Calculated properties

Crystal, Space group, Case, experimental value, Method, Remark, Computed band gap [eV]
Ba2SrSi6N2O12, P3, at 12 GPa, -, GLLB-SC, -, 8.6
NiSi, Pmmn, [010] axis strained uniaxially by -1.2%, "unstrained NiSi (Pnma): band gap 0 eV (a metal, no gap)", DFT (LDA), -, 0.0
HfZrWMo3, R3m, -, -, DFT (PBEsol), -, 0.0
Cd5ZnS5Se, P3m1, under an applied pressure of 1.5 GPa, -, HSE06@PBE, -, 1.6
KLaZr2O6, I-42m, under an applied pressure of 4.5 GPa, -, HSE06@PBE, -, 6.0
Bi2Te3, R-3m, -, "band gap 0.13 eV (tetradymite-type, 300 K)", r²SCAN+D4, -, 0.7
NaLaTi2S6, Amm2, -, -, DFT (LDA), doubtful: the gap is so narrow that the bands may be crossed or inverted, 0.1
BiTeCl, P6_3mc, -, "band gap 0.7 eV (polar hexagonal layered, optical spectroscopy)", PBE+D3(BJ), -, 1.2
Ca2TiSnO6, Fm-3m, using the Sr2TiSnO6 cell parameters, -, PBE0, -, 5.5
Hf3N2, R3m, -, -, DFT (PBEsol), -, 0.0
RuCo3Si8, C2/m, under an applied pressure of 6 GPa, -, DFT (PBEsol), -, 0.0
Mo2Se3Te, Pmm2, -, "Mo2Se3Te (alloy, P63/mmc): optical gap 1.42 eV (1 layer, photoluminescence peak)", GLLB-SC, -, 1.1
ordered Ge0.25Si0.75O2, C2, [010] axis strained uniaxially by -1.6%, -, TPSS, -, 5.2
ordered Cd0.5Zn0.5S, Cm, [001] axis strained uniaxially by +0.5%, -, HSE06@PBE, -, 2.5
ordered ZnSe0.5Te0.5, P-4m2, -, "ZnSe0.5Te0.5 (alloy, F-43m): band gap 2.3 eV", GW (G0W0@PBE), -, 1.8
CsLiSO, P3m1, -, -, DFT (PBE), -, 0.9